Computed values

PET-OMat-S (machine-learned potential) gives RuCoNi₂Si₈ [P4mm] a ΔEf of -0.38 eV atom⁻¹.
r²SCAN gives Si₇C [Cm] a volume per atom of 17.4 Å³ per atom.
GGA-PBEsol predicts that MgZnO₂ [R3m] (under 4 GPa pressure) has a volume per atom of 11.5 Å³ per atom.
MACE-MPA-0 (machine-learned potential) gives GaAl₂BN₄ [P3m1] a ΔEf of -0.89 eV atom⁻¹.
r²SCAN predicts that SnGe₂O₆ [C2] has a volume per atom of 14.7 Å³ per atom.
MACE-MPA-0 (machine-learned potential) gives AlIn₂GaO₆ [R3] a stiffness matrix element C44 of 73.61 GPa, a νH of 0.307, a polycrystalline longitudinal sound velocity of 6.752 km s⁻¹, an isotropic aggregate VS of 3.561 km s⁻¹ and a Debye temperature from elastic constants of 530.0 K.
GGA-PBEsol predicts that Bi₂AlFeO₆ [R3] (uniaxially strained by -1.5% along [0001]) (remark: not the ground state) has a maximum spin magnetic moment on a single atom of 3.949 Bohr magnetons, a ΔE vs. the undeformed cell of 1.403 meV atom⁻¹ and a stress along the uniaxial loading direction (positive for tension) of -2.394 GPa.
PET-OMat-S (machine-learned potential) predicts that Sc₂InY₂N₅ [R3̄m] has a stiffness matrix element C44 of 97.31 GPa, a νH of 0.235, a polycrystalline longitudinal sound velocity of 7.389 km s⁻¹, an isotropic aggregate VS of 4.348 km s⁻¹ and a Debye temperature from elastic constants of 608.8 K.
MACE-MPA-0 (machine-learned potential) gives ZrRuN [Pmn2₁] a minimum optical phonon frequency ω_min at the Γ point (imaginary modes negative) of 85.62 cm^-1.
revPBE+U gives CdCoF4 [Cmmm] (no spin) (remark: doubtful: it includes the strain energy of another functional's geometry) an energy relative to the ferromagnetically initialized state of 2649 meV per Co atom.
When ZrB2 (P6/mmm) is measured, the volume is 10.18 Å³/atom (diffraction). GGA-PBEsol predicts that AlB2-type ZrB₂ has a volume per atom of 10.1 Å³ per atom.
PET-OMAD-S (machine-learned potential) predicts that HfSi₅Ge₆ [P4̄m2] (remark: without LO-TO splitting) has a highest Γ-point phonon frequency of 395 cm^-1.
GGA-PBEsol predicts that Si₃CSn₂ [P3m1] (under 2 GPa pressure) has a calculated electronic band gap of 0.00 eV.
LDA gives RuCoSi₄ [R3̄m] a near-Fermi-level density of states (DOS, window half-width ≈ 0.4 eV) of 0.402 states/eV per atom.
r²SCAN predicts that Ga₂AlN₂Sb [P3m1] has a volume per atom of 16.4 Å³ per atom.
When MnTe2 (Pa-3) is measured, the volume is 27.89 Å³/atom (diffraction). rev-vdW-DF2 predicts that 1T-MnTe₂ [P3̄m1] has a volume per atom of 25.1 Å³ per atom.
PET-OMAD-S (machine-learned potential) gives rocksalt ZrN (uniaxially strained by +2% along [110]) a ΔE vs. the undeformed cell of 4.078 meV atom⁻¹ and a stress along the uniaxial loading direction (positive for tension) of 5.586 GPa.
GGA-PBE gives Ta5W2C7 [R-3m] a minimum optical phonon frequency ω_min at the Γ point (imaginary modes negative) of 43.09 cm^-1.
GFN1-xTB (tight binding) gives ZrMoSe₄ [P6̄m2] (remark: doubtful: it relaxed to a cell whose proportions differ from the given one's by over 8%; without LO-TO splitting) a highest Γ-point phonon frequency of 265 cm^-1.
r²SCAN predicts that Pb2ScTaO6 [P4/mmm] (at 8 GPa) (remark: doubtful) has a hole effective mass (harmonic mean over directions) of 0.492 m_e.
Experimentally, Ti (P63/mmc) has a shear modulus of 44 GPa (hexagonal), a Young's modulus of 115.7 GPa (293 K), a C11 of 162 GPa (hexagonal, single crystal, 298 K), a C12 of 90 GPa (single crystal), a C13 of 66 GPa (single crystal) and a C33 of 181 GPa (α (hcp), single crystal, 298 K). PET-OMat-S (machine-learned potential) predicts that α-Ti has a VRH shear modulus G of 60.14 GPa, a Hill Young's modulus EH of 152.1 GPa, a stiffness matrix element C11 of 196.0 GPa, a stiffness matrix element C12 of 45.69 GPa, a stiffness matrix element C13 of 71.55 GPa and a stiffness matrix element C33 of 202.3 GPa.
r2SCAN+rVV10 gives trigonal Te [P3221] (+3.6% uniaxial strain along [0001], other dimensions held) a ΔE vs. the undeformed cell of 9.693 meV atom⁻¹ and a stress along the uniaxial loading direction (positive for tension) of 2.434 GPa.
r²SCAN gives In₂CeAs₂ [P3̄m1] (remark: doubtful) a near-Fermi-level density of states (DOS, window half-width ≈ 0.2 eV) of 1.505 states/eV per atom.
GGA-PBEsol predicts that Li₂TaNbO₆ [R3] (under 4.5 GPa pressure) (remark: doubtful: the result may have an error that comes from the set-up or the analysis) has an electron effective mass m* of 1.32 m_e.
rev-vdW-DF2 predicts that a sheet of SnBi2Te4 has an E_vac − E_CBM of 4.44 eV.
EAM (force field) predicts that W4Mo3 [C2/m] has a minimum optical phonon frequency ω_min at the Γ point (imaginary modes negative) of 135.2 cm^-1.
PW91 gives BaTi₂HfO₆ [R32] a calculated electronic band gap of 0.00 eV.
GGA-PBEsol gives La2Zr2O7 [Fd-3m] (+1% uniaxial strain along [111], other dimensions held) (remark: doubtful) a hole effective mass (harmonic mean over directions) of 0.803 m_e.
PBE+D3 predicts that 2H-SiC [P6₃mc] (initially wurtzite) has a ΔE relative to P63mc of 3.99 meV atom⁻¹.
In the lab, unstrained PdCo (alloy, Fm-3m) shows a saturation moment per atom of 1.165 μB (magnetic induction). AM05 predicts that PdCo [R3̄m] ((0001) in-plane biaxial strain of -1.5%) (remark: not the ground state) has a net spin moment of 0.00 Bohr magnetons per atom.
RPBE predicts that GaSb [I-4m2] (-1.5% uniaxial strain along [110]) has a volume per atom of 25.3 Å³ per atom.
rev-vdW-DF2 gives Sn₂Mo₂Se₃Te₅ [P3m1] a calculated electronic band gap of 0.00 eV.